We ran r2SCAN+D4 on the (11-20) surface of alpha-LiAlO2 (R-3m) (4.2 Å film) (remark: doubtful: it includes the strain energy of another functional's geometry) and found that its surface energy is 2.64 J/m².
We ran PBEsol on ordered In0.5Ga0.5S (Pmn21, No. 31) and found that its lattice constant a is 3.772 Å, its lattice constant c is 10.16 Å, its density is 4.848 g/cm³ and its mean distance to the nearest neighbour is 2.382 Å.
When a 2D sheet of brucite H2MgO2 (2 monolayers) is calculated with r2SCAN+rVV10, the height between the outermost atoms is 8.597 Å and the mean spacing of the layers is 4.617 Å.
When the (11-20) wurtzite SnC surface (P63mc, No. 186) (7.1 Å slab, dangling bonds saturated with H) is calculated with LDA, the electron affinity is 2.28 eV.
When neutral hydrogen in an interstitial position (H_i) in cubic VC (C-rich limit, 32-atom supercell) is calculated with PBEsol, the formation energy is 1.49 eV.
When Li2Al2SiGe3O12 (P1) is calculated with PBE, the mean distance from Si to its 4 nearest neighbours is 1.651 Å.
We ran PBE+D3(BJ) on a sheet of HfZrSnSe6 (P312) (1 layer) and found that its formation energy is -0.85 eV per atom.
When a (001) surface slab of Sr2FeO4 (film thickness ~12 Å, plane indexed on the ordered lattice, Cd replacing the outermost Sr atoms) is calculated with PBEsol, the work function is 4.63 eV.
Experiment gives Bi2S3 (Pnma) a smallest direct gap of 1.7 eV (electrodeposited film). We ran GLLB-SC on Bi2S3 (R-3m) and found that its theoretical smallest direct gap is 1.614 eV.
We ran GFN1-xTB (tight binding) on neutral interstitial sulfur (S_i) in ordered MoS0.75Se1.25 (P3m1, No. 156) (36-atom simulation cell) (remark: doubtful: it relaxed to a cell whose proportions differ from the given one's by over 8%) and found that its theoretical gap between filled and empty levels is 0.000 eV.
We ran PBEsol on a neutral S vacancy in a sheet of ZrS2 (36-atom cell) and found that its height between the outermost atoms is 3.134 Å, its mean outward shift of the defect site's first shell of neighbours is 0.394 Å and its largest shift of a host atom is 0.394 Å.
When BiGaO3 (R3c) is calculated with HSE06@PBE, the theoretical band gap is 4.28 eV.
We ran PBEsol on the (1 1 0) CoRu surface (P4/mmm, No. 123) (film 3.6 angstroms in thickness) and found that its density of states within about 0.2 eV of the Fermi level is 1.866 states/eV per atom and its spin polarisation near the Fermi level is -22.56 %.
In experiments on bulk Na2PdC2 (P-3m1), the smallest direct gap is 2.09 eV (powder, diffuse reflectance). When the (11-20) Na2PdC2 surface (P-3m1, No. 164) (film 4.5 angstroms in thickness) is calculated with HSE06@PBE, the theoretical band gap is 2.02 eV.
We ran PBEsol on a neutral indium vacancy (V_In) in Ag9In2Sn (P2/m, No. 10) (24-atom simulation cell) and found that its mean outward shift of the defect site's first shell of neighbours is -0.049 Å and its largest shift of a host atom is 0.080 Å.
We ran PBE on the (11-20) CaGa2GeTe surface (P63mc, No. 186) (film 4.2 angstroms in thickness) and found that its electron affinity is 3.58 eV.
When zinc-blende Sn0.5Si0.5 is calculated with GFN1-xTB (tight binding), the shear modulus (Hill average) is 23.98 GPa, the Young's modulus (Hill average) is 63.93 GPa, the energy of mixing from Si and Sn in the Fd-3m structure is 230.1 meV/atom, the Poisson's ratio (Hill average) is 0.333, the longitudinal speed of sound in a polycrystal is 4.644 km/s and the transverse speed of sound in a polycrystal is 2.323 km/s.
We ran PET-OMat-S (machine-learned potential) on the (11-20) ordered In0.5Al0.5P surface (P3m1, No. 156) (film 6.0 angstroms in thickness) and found that its surface energy is 0.65 J/m².
When Mn2ZrSnO6 (R3, No. 146) is calculated with LDA+U (remark: not the ground state), the largest spin moment on one atom is 4.482 μB.
We ran PBE+D3(BJ) on Al2B2N2AsP (Pmm2, No. 25) and found that its volume is 14.5 Å³ per atom.
We ran MACE-MPA-0+D3(BJ) (machine-learned potential) on Ge2CO2 (I-4m2) and found that its elastic constant C44 is 50.91 GPa and its Poisson's ratio (Hill average) is 0.254.
When SnSi6Ge7 (R3, No. 146) is calculated with LDA (remark: doubtful: the k-points may have missed a band edge, or a crossing of bands), the theoretical widest gap near the Fermi level is 0.612 eV and the theoretical gap between filled and empty levels is 0.612 eV.
When the (0 1 0) RbRu2Ge2 surface (Fddd, No. 70) (film 10.6 angstroms in thickness) is calculated with MACE-MPA-0 (machine-learned potential), the surface energy is 1.05 J/m².
When ordered Hf0.5Ti0.5S2 (C2/c, No. 15) is calculated with LDA, the theoretical band gap is 0.25 eV.
When a sheet of InTaS2Se2 (Pm) (2 layers) is calculated with HSE06, the theoretical band gap is 0.60 eV.
We ran RPBE on a neutral chlorine-on-germanium antisite defect (Cl_Ge) in Zr2Ge2PCl (P4mm, No. 99) (24-atom simulation cell) and found that its density of states within about 0.4 eV of the Fermi level is 0.363 states/eV per atom.
When the (1 0 0) ZrO2 surface (P42/nmc, No. 137) (film 9.0 angstroms in thickness) is calculated with LDA, the ionization potential is 5.47 eV.
We ran HSE06 on the (11-20) BaSrCuO2Br surface (R3m, No. 160) (film 8.2 angstroms in thickness) and found that its electron affinity is 1.29 eV.
When SnGe2 (P3m1, No. 156) is calculated with PBE, the density of states within about 0.4 eV of the Fermi level is 0.095 states/eV per atom.
We ran PBE+D3(BJ) on HfSnSe4 (C2/m, No. 12) and found that its lattice constant a is 13.64 Å, its lattice constant b is 3.758 Å, its lattice constant c is 6.665 Å, its density is 6.754 g/cm³, its mean distance to the nearest neighbour is 2.690 Å and its β of the conventional cell is 118.0 °.
In experiments on RbCl (Fm-3m), the band gap is 8.5 eV. We ran HSEsol on rock-salt RbCl and found that its theoretical band gap is 6.25 eV.
We ran PET-OMat-S (machine-learned potential) on Sr2HfZrO6 (P4/mmm, No. 123) and found that its shear modulus (Hill average) is 93.36 GPa, its Young's modulus (Hill average) is 233.9 GPa, its elastic constant C11 is 276.0 GPa, its elastic constant C12 is 121.3 GPa, its elastic constant C13 is 74.77 GPa and its elastic constant C33 is 323.0 GPa.